DFT-r2SCAN run on HfZrMoRh [#216], Fe atom occupying a Rh lattice site, 1 of 8 replaced finished: cell parameter a = 6.565 Å, average nearest-neighbor distance at the 8-coordinate dopant site = 2.870 Å, relative change in mean atomic volume = 0.325 %
DFT-r2SCAN run on Co3Ge4 [#12] finished: N(E) within ~0.4 eV of E_F = 0.775 states/eV per atom
DFT-r2SCAN run on Ti3WAl2 [#123], Mo atom occupying a W lattice site, 1 of 4 replaced finished: N(E) within ~0.4 eV of E_F = 0.651 states/eV per atom
DFT-PBEsol run on double perovskite Sr2CoTeO6 finished: largest atomic spin magnetic moment = 2.498 μ_B [experiment: ordered moment 2.15 μB (for Co, 2.9 K, neutron powder diffraction)]
DFT-PBEsol run on Hg2STe [I-42d], neutral Te-on-Hg antisite, 32-atom cell, from the pure elements finished: E_f = 1.52 eV
DFT-r2SCAN run on SrAu2SnSe4(010) [#23], film thickness 19.7 Å finished: ionization energy = 5.52 eV
DFT-r2SCAN run on potassium tantalate [#221], Ir atom occupying a Ta lattice site, 1 of 7 replaced (remark: doubtful: two programs disagree under PBEsol) finished: substitutional energy = 9.26 eV
DFT-HSE06 run on Be6Mn8Si6O24SeS [#195] (remark: not the ground state) finished: transverse sound velocity v_t of the polycrystalline aggregate = 3.824 km/s, Debye temperature derived from elastic moduli = 549.4 K